Compound  Space group  Case  lab value  Method  Remark  Calculated min. direct gap [eV]
Sn3N4  P63/m  at 20 GPa, started as P63/m  Sn3N4 (Fd-3m) at ambient pressure: band gap = 1.6 eV (powder, soft X-ray absorption and emission spectroscopy)  r2SCANh  -  1.955
brannerite-type ZnV₂O₆  -  -3.6% uniaxial strain along [010]  unstrained ZnV2O6 (C2/m): smallest direct gap = 2.6 eV (powder, diffuse reflectance)  PW91  -  2.383
monoclinic Bi₂ScAlO₆  #12  on the lattice of Bi2FeAlO6  -  SCAN  -  1.840
monoclinic ZrPt₃S₄Se₄  #10  -  -  HSE06  -  1.126
orthorhombic NaLaZr₂O₆  #44  +3.6% biaxial strain in the (001) plane  -  HSE06@PBE  -  5.625
trigonal Ga₃AlAs₄  #156  at 4 GPa  Ga0.75Al0.25As (alloy, F-43m): band gap = 1.81 eV (film, 300 K, direct, reflectivity)  PBE  -  0.742
anatase TiO₂  #141  started as anatase  smallest direct gap = 3.5 eV (anatase)  PBEsol0  -  4.677
tetragonal La₂ZnTi₃O₁₀  #119  at 4 GPa  -  PBE  -  2.306
matlockite-type BaFCl  #129  -  -  vdW-DF2  -  5.883
InPO4  I41/amd  -  -  r2SCAN  -  3.937
WMoTe₄  -  2D form, +2% biaxial strain in its plane  -  PBEsol  -  1.012
tetragonal Zn₂TeSe  #115  +1% biaxial strain in the (100) plane, other dimensions held  unstrained ZnSe0.5Te0.5 (alloy, F-43m): band gap = 2.3 eV  HSE06@PBE  -  1.582
SrIn2P2  P63/mmc  +3% uniaxial strain along [0001]  -  HSE06@PBE  -  1.147
rhombohedral Li₈PbO₆  #148  +1.6% uniaxial strain along [0001], other dimensions held  -  r2SCAN  -  3.078
rock-salt InN  Fm-3m  -  InN (P63mc): band gap = 0.7 eV (approximate)  PBEsol  doubtful: the gap is so narrow that the bands may be crossed or inverted  0.931
ZnTlGaO4  R3m  at 1.5 GPa  -  revPBE  -  0.549